DFT results

In experiments on Na3Sb (P63/mmc), the volume is 29.48 Å³/atom (diffraction).
Task: estimate the PBE result for hexagonal Na3Sb.
Answer: atomic volume 29.7 Å³/atom

Task: estimate the PBE result for neutral antisite Ga on the As sublattice (Ga_{As}) (site 1 of 2) in Ga3PAs2 [P3m1] (24-atom supercell under +0.5% (0001) biaxial strain ({111} of the parent cubic lattice)).
Answer: average nearest-neighbor outward relaxation at the defect site 0.018 angstrom and maximum displacement of a host atom from its unrelaxed position 0.053 angstrom

Q: What does PBE+D3(BJ) give for a Bi-on-Ti substitution (Bi_{Ti}) in Hf3TiS5Se3 [P3m1] (1 in every 4 substituted) (remark: doubtful)?
A: The total magnetization of the cell is 0.464 μ_B and the largest single-site spin moment (m_max) is 0.046 μ_B.

Task: estimate the PBE+D3(BJ) result for neutral antisite Zr on the Mo sublattice (Zr_{Mo}) in ZrMoS4 [P-6m2] (24-atom host supercell) (remark: doubtful: the average over energy may be far from the value at the Fermi level itself, and can even change the other way).
Answer: density of states within about 0.4 eV of the Fermi energy 0.388 states/eV per atom

Task: estimate the MACE-MPA-0 (machine-learned potential) result for ZnCdO2 [P4/mmm].
Answer: θD from elastic constants 393.3 K

Task: estimate the PBEsol result for a neutral N vacancy (site 1 of 3) in Sc5InN6 [P-3m1] (48-atom cell).
Answer: calculated energy gap between occupied and unoccupied states 0.000 eV

Q: What does PBE give for the WMo (010) surface [Cmmm] (thickness t = 9.0 Å)?
A: The work function is 4.69 eV.

Task: estimate the rev-vdW-DF2 result for W3MoS4TeSe3 [Pm] (remark: doubtful).
Answer: CBM effective mass 0.61 mₑ

Task: estimate the PBEsol result for the ZrTiSi2 (010) surface [Pmc2_1] (thickness t = 10.4 Å).
Answer: work function 3.52 eV

Q: What does PBEsol give for a Sb-on-S substitution (Sb_{S}) (3-fold site) in a sheet of Bi2S3 (1 in every 18 substituted)?
A: The substitution energy E_sub is 1.90 eV.

Task: estimate the r2SCAN result for Ti substituting for Hf in HfPtSi [Pnma] (1 in 8).
Answer: calculated energy gap between occupied and unoccupied states 0.000 eV

Q: What does MACE-MPA-0 (machine-learned potential) give for Ti4PdPtNi2Si4 [Pm]?
A: The atomic volume is 14.1 Å³/atom.

Task: estimate the r2SCAN result for the TiO2 (001) surface [Pnma] (thickness t = 13.5 Å).
Answer: mean nearest-neighbour distance 1.840 angstrom, distance between the top and bottom atomic planes of the slab 12.33 angstrom and minimum atomic pair distance r_min 1.779 angstrom

Q: What does LDA give for a Mn-on-Mg substitution (Mn_{Mg}) (site 3 of 3) in Mg5Se2Te3 [C2/m] (1 in every 15 substituted)?
A: The total magnetization of the cell is 5 μ_B and the largest single-site spin moment (m_max) is 4.138 μ_B.

Task: estimate the PBEsol result for CdHgZn2Se2Te2 [Pmm2].
Answer: atomic volume 28.1 Å³/atom

Task: estimate the r2SCAN result for V2S2SeTe [P3m1].
Answer: density of states within about 0.4 eV of the Fermi energy 0.340 states/eV per atom, spin polarization near EF -32.84 % and largest single-site spin moment (m_max) 0.999 μ_B

Task: estimate the PBEsol result for a N-on-O substitution (N_{O}) in NiO [R-3m] (1 in every 14 substituted).
Answer: lattice parameter a 2.916 angstrom, c lattice constant 7.075 angstrom, average distance from the impurity site to the 6 nearest atoms 1.951 angstrom and relative change in mean atomic volume -0.678 %

Q: What does PBEsol+D3 give for the LiAg (001) surface [I4_1/amd] (thickness t = 7.5 Å)?
A: The work function is 3.41 eV.

Q: What does PET-MAD-S 1.6 (machine-learned potential) give for the Ga2AlAs3 (100) surface [I-4m2] (thickness t = 4.1 Å)?
A: The E_surf is 0.60 J/m2.

As measured, InBi (P4/nmm) has a volume of 29.88 Å³/atom (diffraction).
Task: estimate the PBE result for InBi [P4/nmm].
Answer: atomic volume 31.3 Å³/atom

Q: What does LDA give for Pb4SeTe3 [R-3m]?
A: The lattice parameter a is 4.458 angstrom and the c lattice constant is 43.63 angstrom.

In the lab, the (10-10) surface of ZnO (P63mc) shows an electron affinity of 4.6 eV ((10-10) face).
Q: What does PBEsol give for the (10-10) surface of wurtzite ZnO [P63mc] (14.0 Å film)?
A: The electron affinity (EA) is 5.03 eV.

As measured, K2Zn6O7 (P42nm) has a volume of 13.20 Å³/atom (diffraction).
Task: estimate the r2SCAN result for K2Zn6O7 [P42/mnm].
Answer: atomic volume 13.0 Å³/atom

Q: What does r2SCAN give for the Rb2ClI (110) surface [P4/mmm] (thickness t = 14.6 Å)?
A: The E_vac − E_VBM is 5.38 eV.

Q: What does PBEsol give for BiSb3Se2Te4 [Pm] (remark: doubtful)?
A: The reciprocal of the direction-averaged inverse hole effective mass is 0.678 mₑ.

Q: What does mBJ give for Na2Bi2SO3 [Imm2]?
A: The CBM effective mass is 0.89 mₑ.

Task: estimate the PET-OMat-S (machine-learned potential) result for Lu2Pd2In [P4/mbm].
Answer: atomic volume 21.2 Å³/atom

Task: estimate the PBE result for a (001)-cut slab of FeB (~7 Å thick, outermost B replaced by P).
Answer: mean nearest-neighbour distance 2.027 angstrom, thickness d from the bottommost to the topmost atom 6.789 angstrom and substituent–host nearest-neighbor distance in the film 2.203 angstrom

Task: estimate the r2SCAN result for an isolated sheet of NbS2.
Answer: density of states within about 0.4 eV of the Fermi energy 0.681 states/eV per atom

Q: What does r2SCAN+rVV10 give for Sn2S3Se [Cm]?
A: The calculated smallest direct gap is 1.539 eV.

Task: estimate the PBE result for a P-on-S substitution (P_{S}) in NbSnS2 [P6_3/mmc] (1 in every 16 substituted) (remark: doubtful: it includes the strain energy of another functional's geometry).
Answer: substitution energy E_sub 1.30 eV

Task: estimate the PBEsol result for the (11-20) surface of Pb2SeTe [R-3m] (4.4 Å film).
Answer: E_surf 0.26 J/m2